Simulation summary

Compound & Symmetry & System & Functional & Result & lab value \\
\hline
CaO$_2$ & Pa-3, #205 & gap: G0W0 & the Bethe-Salpeter equation (on r²SCAN's bands) & binding energy of the lowest singlet exciton by the Bethe-Salpeter equation 2.628 eV; height of the first bright exciton above the lowest singlet 39 meV; separation of the lowest singlet from the first that isn't dark 0.000 meV; total oscillator strength of the first bright exciton 0.19 per nm³; best-polarised oscillator strength of the first bright exciton 0.2 per nm³; height of the lowest singlet exciton above the lowest triplet 1054.4 meV & - \\
Cr$_3$TcBe & R3m, #160 & - & HSE06 hybrid DFT & theoretical band gap 0.14 eV & - \\
beta-MoB2 & R-3m & - & r²SCAN, from the optical spectrum & plasma energy of the free electrons 6.28 eV & - \\
monoclinic Cu$_2$O(SeO$_3$) & - & - & r²SCAN+U & theoretical band gap 1.92 eV & Cu2O(SeO3) (P213): optical gap 2.5 eV (roughly, the onset of charge-transfer excitations, at 15 K, by spectroscopic ellipsometry, on a single crystal) \\
In3S4 & C2/m & - & isotropic Eliashberg theory in PBEsol & superconducting temperature by isotropic Eliashberg theory 0.7 K & - \\
ilmenite-type ZnGeO3 & R-3 & - & r2SCAN meta-GGA & shear modulus 63 GPa; Young's modulus 169 GPa & - \\
Ca$_5$Sb$_2$Te$_2$ & Cmce, #64 & - & Boltzmann equation in r²SCAN+rVV10 & share of the lattice thermal conductivity that is tunnelling between modes at 300 K by the Boltzmann equation in r2SCAN 17.19 %; ratio of the best direction's lattice thermal conductivity to the worst's at 300 K by the Boltzmann equation in r2SCAN 1.24; lattice thermal conductivity in its worst direction at 300 K by the Boltzmann equation in r2SCAN 0.95 W/(m K); mean width of the phonons, as a share of their frequency, at 300 K by the Boltzmann equation in r2SCAN 2.92 %; mean lattice thermal conductivity at 300 K by the Boltzmann equation in r2SCAN 1.09 W/(m K) & - \\
orthorhombic Ti$_{2}$GdNaO$_{6}$ & Cmc2$_{1}$ & - & a learned potential, harmonic, on a structure that the potential relaxed and DFT didn't & lowest optical phonon at Γ (negative if imaginary) by a learned potential 65 cm⁻¹; highest phonon at Γ without the LO shift by a learned potential 856 cm⁻¹; lowest phonon among the waves that double the cell (negative if imaginary) by a learned potential -73 cm⁻¹; most imaginary phonon (negative, or 0 if there is none) by a learned potential -73 cm⁻¹; top of the phonon spectrum by a learned potential 898 cm⁻¹ & - \\
Ti3C2Cl2 & R-3m & - & r2SCAN meta-GGA & volume 14.3 Å³/atom & - \\
Tl$_2$HgS$_4$ & P2$_1$2$_1$2$_1$, #19 & - & r²SCAN+rVV10 & theoretical band gap 0.76 eV & - \\
Li2Zn2InGa5As8 & Pmm2 & - & HSE06 hybrid DFT & theoretical band gap 1.02 eV & - \\
La$_3$AgIn$_2$Te$_8$ & I-42d, #122 & - & HSE06 hybrid DFT & theoretical band gap 1.94 eV & - \\